DFT results

Compound & Symmetry & Case & Theory & Remark & Result & observed \\
\hline
InAl2P3 & Cmc21, orthorhombic & biaxial ε∥ = -0.75%, (001) plane & DFT (PBE) & - & distance from Al to its farthest first-shell neighbor 2.394 Å; lattice strain perpendicular to the (001) planes 0.368 % & - \\
CuYCl4 & P2/m, monoclinic & - & HSEsol & - & theoretical band gap 2.85 eV & - \\
Sb4Te3Se3 & Cm, monoclinic & -2.25% biaxial strain parallel to (001), zero out-of-plane strain & DFT-LDA & - & mean in-plane stress (negative in compression) -2.772 GPa & - \\
AgPtFeF6 & P-31c, trigonal & - & PBE+U & - & a 5.678 Å; c 9.139 Å & - \\
MgCd2Zn3O6 & C222, orthorhombic & - & rSCAN & - & theoretical direct band gap 0.940 eV & - \\
Y2AgGa & P4/mmm, tetragonal & at a pressure of 3 GPa & DFT (PBEsol) & - & atomic volume 21.6 Å³/atom & - \\
Ge3Sn & P21/m, monoclinic & biaxial ε∥ = +1.6%, (001) plane & PET-OMAD-S (machine-learned potential) & - & atomic volume 26.2 Å³/atom & - \\
In2GaAlAs4 & Pmm2, orthorhombic & biaxial ε∥ = +1%, (100) plane & DFT (PBE) & - & a 4.185 Å; b-axis length 4.257 Å; c 12.07 Å; volumetric mass density 4.835 g cm⁻³; avg. NN distance rNN 2.573 Å; shortest center-to-vertex distance in the In coordination polyhedron 2.657 Å & - \\
TiSiC2 & P3m1, trigonal & biaxial ε∥ = -1%, (0001) plane & DFT-LDA & doubtful & orientationally averaged electronic relative permittivity εr,∞ 13.20; static refractive index n(0) averaged over directions 3.633 & - \\
Na2VMn2O7 & P-1, triclinic & - & r2SCAN meta-GGA & - & theoretical Eg sampled on the k-grid (possibly larger than the full-zone gap, set to 0 when less than 0.1 eV) 0.69 eV & - \\
TiWCN & R3m, rhombohedral & - & PET-OMat-S (machine-learned potential) & - & frequency of the lowest Γ-point optical mode (negative values denote imaginary frequencies) 156.0 cm^-1 & - \\
NbPBr & P-6m2, hexagonal & - & r2SCAN meta-GGA & doubtful: it includes the strain energy of another functional's geometry & formation energy per atom -0.41 eV per atom & - \\
Cu2Te & C2/c & - & SevenNet-l3i5 (machine-learned potential) & - & atomic volume 24.8 Å³/atom & - \\
cubic BaZrO3 & Pm-3m & +1.5% biaxial strain in the (001) plane & rigid-ion Morse (force field) & - & atomic volume 15.1 Å³/atom & unstrained BaZrO3 (Pm-3m): volume 14.73 Å³/atom (diffraction) \\
Ga2PAs & F-43m, cubic & - & DFT (PBEsol) & - & theoretical band gap 0.96 eV & GaP0.5As0.5 (alloy, F-43m): band gap 2.05 eV \\
BaSrCuO3 & Imm2, orthorhombic & - & DFT (PBE) & doubtful: it includes the strain energy of another functional's geometry & formation energy per atom -1.98 eV per atom & - \\